Simulation summary

Task: estimate the r²SCAN result for monoclinic TaLi₃O₄ [#12] (-2% biaxial strain in the (001) plane).
Answer: volume 9 Å³/atom
Measurements on unstrained TaLi3O4 (C2/c) find a volume of 9.43 Å³/atom (293 K, diffraction).

Q: What does r²SCAN give for cubic InAuHf [#216] (+2% biaxial strain in the (001) plane, other dimensions held)?
A: The E(ε) − E(0) is 14.67 meV atom⁻¹ and the mean in-plane normal stress in the tension-positive convention is 5.110 GPa.

Q: What does PBEsol give for cubic IrCsRb₂O₆ [#225] (remark: doubtful: two programs disagree under PBEsol)?
A: The energy at which optical absorption first reaches 10 per micrometre is 1.454 eV, the power reflection coefficient at 589 nm is 71.21 %, the optical constant n at 589 nm is 0.825, the k at 589 nm is 2.852, the optical constant n at 193 nm is 1.675 and the k at 193 nm is 1.276.

Task: estimate the LDA result for tetragonal Mg₃BN₃ [#123] (remark: doubtful: the gap is so narrow that the bands may be inverted).
Answer: me* 0.27 m_e

Q: What does PBEsol give for tetragonal FeV₅ [#123] (on the lattice of Ta5Fe) (remark: doubtful; without LO-TO splitting)?
A: The top zone-centre optical mode is 185 cm-1.

Task: estimate the PBEsol result for orthorhombic Cu₂NiSc₃ [#65] (at 8 GPa) (remark: without LO-TO splitting).
Answer: top zone-centre optical mode 263 cm-1

Q: What does PET-OMat-S (machine-learned potential) give for RbNaTl2Si2 [P4mm]?
A: The volume is 31 Å³/atom.

Task: estimate the LDA result for tetragonal Al₂GaP₂As [#119].
Answer: hole eff. mass (directional harmonic avg.) 0.249 m_e

Task: estimate the r²SCAN result for monoclinic TlKRb₂I₄ [#10] (+2.4% uniaxial strain along [100], other dimensions held).
Answer: lowest zone-centre optic mode frequency (negative when imaginary) 24.46 cm-1, relative permittivity εr (electronic contribution, averaged over directions) 3.079 and direction-averaged n(0) 1.755

Q: What does r²SCAN give for tetragonal ordered Au₂AgZn₀.₅Cd₀.₅ [#139] (+1% uniaxial strain along [110])?
A: The unit cell dimension a is 4.210 Å, the lattice constant c is 15.64 Å, the volumetric mass density is 14.16 g/cm^3, the mean nearest-neighbour (NN) spacing is 2.852 Å, the minimum distance from Zn to its nearest neighbors is 2.833 Å and the d_max from Zn to its first coordination shell is 2.999 Å.

Q: What does AM05 give for TiPdZn2 [Imm2]?
A: The DOS within ~0.4 eV of EF is 0.492 states/eV per atom.

Q: What does MACE-MPA-0 (machine-learned potential) give for monoclinic Rb₂NaN [#5] (remark: doubtful)?
A: The bulk modulus B is 16 GPa.

Q: What does GAM give for SnWPt2S4Se4 [C2/m] (remark: doubtful: it includes the strain energy of another functional's geometry)?
A: The alloy formation enthalpy from the P3̄m1 parent compounds SnPtS₂Se₂ and WPtS₂Se₂ is -17.04 meV atom⁻¹.

Task: estimate the AM05 result for delafossite CuAlO2 [R-3m] (-0.8% uniaxial strain along [11-20]).
Answer: E(ε) − E(0) 0.459 meV atom⁻¹ and σ_uniaxial (tensile > 0) -2.220 GPa

Task: estimate the SevenNet-l3i5 (machine-learned potential) result for rhombohedral Si₅CGe₄ [#160] (-3% uniaxial strain along [0001]).
Answer: E(ε) − E(0) 7.973 meV atom⁻¹ and σ_uniaxial (tensile > 0) -4.274 GPa

Task: estimate the rVV10 result for rhombohedral AlZnScO₄ [#160] (+2.4% uniaxial strain along [0001]).
Answer: volume 11 Å³/atom

Task: estimate the GW (G0W0 from r2SCAN) result for Cu2ZnSnS4 [I-4] (+2% uniaxial strain along [001]).
Answer: calculated direct band gap 0.854 eV

Task: estimate the r2SCAN+D3(BJ)-ATM result for alpha-CO (at 1 GPa).
Answer: calculated direct band gap 6.233 eV

Task: estimate the r²SCAN result for tetragonal AgTi₂H₂ [#139] (on the lattice of Ti2FeH2).
Answer: lowest zone-centre optic mode frequency (negative when imaginary) 182.8 cm-1

Q: What does r²SCAN give for tetragonal CuRuHfSi₂ [#119]?
A: The lowest zone-centre optic mode frequency (negative when imaginary) is 114.9 cm-1.

Q: What does r2SCAN+rVV10 give for rhombohedral Al₂RhNi [#160]?
A: The DOS within ~0.2 eV of EF is 0.566 states/eV per atom and the ⟨vF⟩ is 4.172 10⁵ m/s.

Q: What does MACE-MPA-0 (machine-learned potential) give for tetragonal ordered In₀.₅Al₀.₅Sb₀.₂₅As₀.₇₅ [#115] (-1.5% uniaxial strain along [001])?
A: The E(ε) − E(0) is 0.784 meV atom⁻¹ and the σ_uniaxial (tensile > 0) is -0.592 GPa.

Task: estimate the PBEsol result for tetragonal ordered Mg₀.₂₅Hg₀.₇₅S [#115].
Answer: volume 25 Å³/atom

Q: What does WC give for tetragonal Sn₄CuAg [#123] (remark: doubtful: it includes the strain energy of another functional's geometry)?
A: The enthalpy of formation is 0.0 eV per atom.

Q: What does r²SCAN give for orthorhombic NbMo₂VC₄ [#65]?
A: The volume is 10 Å³/atom.

Task: estimate the HSE06 result for tetragonal Sb₂Al₃As₅ [#119] (at 3 GPa).
Answer: volume 25 Å³/atom

Task: estimate the HSE06 result for tetragonal Mo₂Si [#129] (on the lattice of Ti2Si).
Answer: calculated band gap Eg 0.0 eV

Q: What does MACE-MPA-0+D3(BJ) (machine-learned potential) give for orthorhombic ZnSn₃O₄ [#38] (-3% biaxial strain in the (001) plane)?
A: The E(ε) − E(0) is 13.27 meV atom⁻¹ and the mean in-plane normal stress in the tension-positive convention is -3.987 GPa.

Task: estimate the LDA result for tetragonal HfSiO₄ [#141] (+2% biaxial strain in the (110) plane).
Answer: volume 11 Å³/atom
Measurements on unstrained HfSiO4 (I41/amd) find a volume of 10.73 Å³/atom (diffraction).

Q: What does BEEF-vdW give for Cs3RbNi2O4 [Amm2]?
A: The volume is 27 Å³/atom.

Task: estimate the PBEsol result for rhombohedral Ta₂C [#166] (remark: without LO-TO splitting).
Answer: top zone-centre optical mode 687 cm-1

Q: What does PBEsol give for orthorhombic Al₂ScN₃ [#44]?
A: The isotropic aggregate VS is 4.664 km/s and the Debye temperature ΘD from the average sound velocity is 686.0 K.